Simulation summary

Experiment gives InAs0.50Sb0.50 (alloy, zinc blende, F-43m) a band gap of 0.11 eV (film, 5 K, magneto-infrared transmission). HSE06 gives the (11-20) facet of In₂AsSb (space group P3m1, trigonal) (8.9 Å thick layer) a calculated smallest direct gap of 1.595 eV.

LDA predicts that an ultrathin sheet of InGaSSe (space group P3m1, trigonal) (layer count 2) (remark: doubtful) has an ionization energy of 5.69 eV.

As measured, Li2ZnCl4 (Fd-3m) has a volume of 19.77 Å³/atom (diffraction). PBE+D3 predicts that Li2ZnCl4 (space group Fd-3m) has a volume of 19.5 Å³/atom.

MACE-MPA-0 (machine-learned potential) predicts that Y₂Mn₂AlSb (space group Amm2, orthorhombic) has an energy of formation of -0.34 eV/atom.

LAK gives rutile-type tungsten dioxide (remark: doubtful) a density of states within about 0.4 eV of the Fermi level of 0.283 states/eV per atom.

r2SCAN+D3(BJ) predicts that SnPtS₂Se₂ (space group P3m1, trigonal) has a lattice constant a of 3.683 Å and a lattice constant c of 11.37 Å.

r²SCAN gives a neutral Zn-site vacancy in rutile zinc difluoride (space group P4₂/mnm, tetragonal) (24-atom simulation cell, F-rich chemical potentials) a defect formation energy of 0.87 eV.

PBE predicts that W replacing Nb in full-Heusler NbFe₂Al (space group Fm-3m, cubic) (site fraction 1/8) (remark: doubtful) has a net spin moment of the cell of 0.442 μB and a largest spin moment on one atom of 0.047 μB.